Computed values

SC16 GaAs (Pa-3), (001) surface, 10.6 Å film by HSE03 => ionisation energy 5.0 eV [expt.: GaAs (F-43m): ionisation energy 5.4 eV ((001) face, c(2x8) reconstruction, corrected value, ultraviolet photoemission)]
wurtzite indium arsenide(10-10) surface (P63mc), t_film = 14.9 Å by DFT-HSE06 => ionisation energy 5.2 eV [expt.: InAs (F-43m): ionisation energy 5.3 eV (photoemission threshold)]
Bi2Te3 (bismuth telluride), 2D sheet by r2SCAN+D4 => ionisation energy 5.6 eV
TiO2(B) (C2/m), (001) surface, 12.7 Å film by DFT-PBEsol => ionisation energy 7.1 eV [expt.: TiO2 (P42/mnm): ionisation energy 7.36 eV (single crystal, (001) face, photoelectron spectroscopy)]
ordered ZnS0.5Te0.5(11-20) surface (P3m1), t_film = 4.0 Å by HSE06@PBE => ionisation energy 6.5 eV
InN (indium nitride), (11-20) surface, t_film = 3.5 Å by DFT (LDA) => ionisation energy 5.7 eV
wurtzite gallium phosphide(11-20) surface, t_film = 5.8 Å by DFT-PBEsol => ionisation energy 5.7 eV [expt.: GaP (F-43m): ionisation energy 6 eV (approximate)]
ordered InAs0.8Sb0.2(11-20) surface (R3m), t_film = 6.6 Å by DFT-PBEsol => ionisation energy 4.9 eV
Tl2HF, sheet by MS2 (remark: doubtful) => ionisation energy 5.0 eV
NaYF4 (sodium yttrium fluoride) (R-3m), (11-20) surface, t_film = 3.8 Å by DFT-PBE => ionisation energy 8.0 eV
Mg3ZnCd2Te6(010) surface (Cm), t_film = 20.4 Å by HSE06@PBE => ionisation energy 5.9 eV
rhombohedral bismuth triiodide, 2D sheet, layer count 1 by PBEsol+D3(BJ) => ionisation energy 6.2 eV [expt.: BiI3 (R-3): ionisation energy 6 eV (film, ultraviolet photoelectron spectroscopy)]
GaN (gallium nitride), (10-10) surface, t_film = 11.0 Å by DFT-PBEsol => ionisation energy 5.7 eV [expt.: GaN (P63mc): ionisation energy 7.5 eV (p-type; sum of electron affinity and band gap)]
orthorhombic bismuth trifluoride(010) surface, t_film = 7.2 Å by DFT-PBEsol => ionisation energy 8.3 eV
SnGeO4, (010) film, about 7 Å thick (on the ordered crystal's own axes) by DFT-PBE => ionisation energy 7.3 eV
Pb4SnSe5 (I4/mmm), (100) surface, 4.3 Å film by DFT-PBEsol => ionisation energy 4.7 eV
ordered Hf0.5Ti0.5S2(010) surface (Pc), t_film = 6.2 Å by DFT-r2SCAN => ionisation energy 6.9 eV
LiOH (lithium hydroxide) (P4/nmm), 2D sheet, 2L by HSE06@PBE => ionisation energy 6.4 eV
Cs2KRbS6 (Cm), (010) surface, 15.3 Å film by DFT (LDA) => ionisation energy 4.7 eV
MgZn2Te3, film, in (100) orientation,, approx. thickness: 11 Å, orientation: {110} (parent cubic basis), substitution: S for outermost Te by DFT-PBEsol => ionisation energy 5.4 eV
Sn2GeSi3P6, 2D sheet by PBE+D3(BJ) (remark: doubtful) => ionisation energy 5.6 eV
PbSe, (001) film, about 9 Å thick by DFT-PBEsol => ionisation energy 4.6 eV
SiO2 (silica) (I-4), (110) surface, t_film = 12.5 Å by DFT-PBEsol => ionisation energy 8.1 eV [expt.: SiO2 (amorphous): ionisation energy 9.4 eV]
pyrite-type ZnSe2 (Pa-3), (110) surface, 4.4 Å film by DFT-PBEsol => ionisation energy 5.3 eV
ordered Cd0.6Zn0.4S0.6Se0.4(11-20) surface (R3m), t_film = 8.1 Å by DFT-PBEsol => ionisation energy 5.9 eV
α-tin selenide (Pnma), 2D sheet, 2L by DFT (LDA) => ionisation energy 4.7 eV [expt.: SnSe (orthorhombic (GeS-type, Pnma)): ionisation energy 4.92 eV ((100) face, XPS secondary cut-off)]
Cs2PtC2(11-20) surface (P-3m1), t_film = 11.5 Å by PBE0@PBE => ionisation energy 3.0 eV
GeSi2N4 (P21/m), (010) surface, 4.4 Å film by PBE+D3(BJ) => ionisation energy 5.8 eV
layered hexagonal aluminum nitride(10-10) surface (P63/mmc), t_film = 11.5 Å by PBE+D3 => ionisation energy 4.6 eV [expt.: AlN (P63mc): ionisation energy 9.5 eV (air-exposed epitaxial film, unchanged after sputter and anneal, synchrotron ARUPS)]
CaCuP(11-20) surface (P63/mmc), t_film = 8.0 Å by DFT-PBEsol => ionisation energy 3.7 eV
ordered Sc0.5Ga0.5N(10-10) surface (R-3m), t_film = 4.5 Å by DFT-r2SCAN => ionisation energy 3.0 eV
Sc2PCl2I, Br_I defect in a sheet, 1 out of 4 by RPBE => ionisation energy 4.7 eV